Crystal & Symmetry & System & Theory & Remark & Result & lab value \\
\hline
CrAlCl6 & R-3 & - & mBJ & - & largest atomic spin magnetic moment 2.729 μB & - \\
V$_5$Si & Cmmm, orthorhombic & 1.5 GPa & DFT (PBEsol) & - & softest optical mode frequency at q = 0 (negative if unstable) 138.3 cm-1 & - \\
K2PbSTe & P21/m & +3.6% shear strain between [100] and [010] & r2SCAN meta-GGA & without LO-TO splitting & highest Γ-point phonon frequency 290 cm-1 & - \\
Al$_3$Bi$_2$SbO$_6$ & C2/m, monoclinic & - & MACE-MPA-0 (machine-learned potential) & - & v$_t$ (polycrystal) 2.815 km/s; elastic Debye temperature θ$_D$ 393.0 K & - \\
Ta$_3$ZrW$_2$ & P4/mmm, tetragonal & using the Ta$_3$NbW$_2$ cell parameters & DFT (PBEsol) & without LO-TO splitting & highest Γ-point phonon frequency 205 cm-1 & - \\
CH5NO2 & Pc & at 2 GPa & r2SCAN+D3(BJ)-ATM & - & calculated E$_{gap}$ 4.78 eV & - \\
Ti$_2$Pd$_3$ & C2/m, monoclinic & - & HSEsol & - & volume per atom 14.8 Å³ per atom & Ti2Pd3 (Cmcm): volume 15.33 Å³/atom (diffraction) \\
V$_2$Zn$_5$Pt & C222, orthorhombic & - & r2SCAN meta-GGA & - & density of states N(E) averaged over approximately E$_F$ ± 0.2 eV 0.577 states/eV per atom; electron spin polarization in an energy window around E$_F$ 43.54 %; largest atomic spin magnetic moment 2.022 μB & - \\
ZnHfSb & P4/nmm, tetragonal & - & r2SCAN meta-GGA & - & volume per atom 21.0 Å³ per atom & - \\
K$_3$Ag$_3$Sb$_2$ & R$\bar{3}$m, rhombohedral & - & DFT (PBEsol) & - & polycrystalline shear modulus in the Voigt-Reuss-Hill approximation 11.04 GPa; polycrystalline Young's modulus (Hill) 28.41 GPa; stiffness matrix element C11 39.87 GPa; stiffness matrix element C12 12.91 GPa; stiffness matrix element C13 13.28 GPa & - \\
Ni$_6$In$_5$Sn & R32, rhombohedral & under +0.75% shear between [0001] and [1$\bar{1}$00] & r2SCAN+rVV10 & - & calculated E$_{gap}$ 0.00 eV & - \\
LaYAuZn & F$\bar{4}$3m, cubic & - & PBEsol+SOC & without LO-TO splitting & highest Γ-point phonon frequency 131 cm-1 & - \\